{"compound": "MgCd5ZnTe7", "space_group": "R3m", "method": "DFT-PBEsol", "remark": "without LO-TO splitting", "maximum zone-center phonon frequency (no LO-TO splitting) [cm-1]": 268}
{"compound": "CdCs2MgSe6Y2", "space_group": "Amm2", "system": "on the lattice of Cs2Y2MgZnSe6", "method": "DFT-r2SCAN", "remark": "without LO-TO splitting", "maximum zone-center phonon frequency (no LO-TO splitting) [cm-1]": 344}
{"compound": "AlLaMgMn2", "space_group": "I-4m2", "method": "DFT-HSE06", "remark": "doubtful: it relaxed to a cell whose proportions differ from the given one's by over 8%; without LO-TO splitting", "maximum zone-center phonon frequency (no LO-TO splitting) [cm-1]": 254}
{"compound": "AsIMgSr", "space_group": "R-3m", "method": "PET-OMat-S+D3(BJ) (machine-learned potential)", "remark": "without LO-TO splitting", "maximum zone-center phonon frequency (no LO-TO splitting) [cm-1]": 293}
{"compound": "ZrTiO4", "space_group": "C2", "system": "+1.5% biaxial strain in the (001) plane", "method": "DFT-r2SCAN", "remark": "without LO-TO splitting", "maximum zone-center phonon frequency (no LO-TO splitting) [cm-1]": 646, "lab value": "unstrained ZrTiO4 (zirconium titanate, Zr/Ti disordered, Pbcn): highest zone-centre phonon 790 cm⁻¹ (powder, Raman spectroscopy)"}
{"compound": "C2NZr3", "space_group": "P-3m1", "method": "DFT-HSE06", "remark": "without LO-TO splitting", "maximum zone-center phonon frequency (no LO-TO splitting) [cm-1]": 648}
{"compound": "Nb3S2", "space_group": "I4/mmm", "method": "rVV10", "remark": "without LO-TO splitting", "maximum zone-center phonon frequency (no LO-TO splitting) [cm-1]": 310}
{"compound": "HfS2Te2W", "space_group": "P3m1", "method": "r2SCAN+rVV10", "remark": "without LO-TO splitting", "maximum zone-center phonon frequency (no LO-TO splitting) [cm-1]": 324}
{"compound": "NbRh2Al3", "space_group": "P4/mmm", "system": "-2% biaxial strain in the (001) plane", "method": "PET-OMat-S (machine-learned potential)", "remark": "without LO-TO splitting", "maximum zone-center phonon frequency (no LO-TO splitting) [cm-1]": 376}
{"compound": "MoN2 (molybdenum dinitride)", "space_group": "P-6m2", "system": "-2% biaxial strain in the (0001) plane", "method": "DFT-PBEsol", "remark": "without LO-TO splitting", "maximum zone-center phonon frequency (no LO-TO splitting) [cm-1]": 1116}
{"compound": "La2RhTe", "space_group": "R-3m", "method": "DFT-HSE06", "remark": "without LO-TO splitting", "maximum zone-center phonon frequency (no LO-TO splitting) [cm-1]": 147}
{"compound": "arsenopyrite iron arsenic sulfide", "system": "at 4.5 GPa", "method": "DFT-PBEsol", "remark": "without LO-TO splitting", "maximum zone-center phonon frequency (no LO-TO splitting) [cm-1]": 490}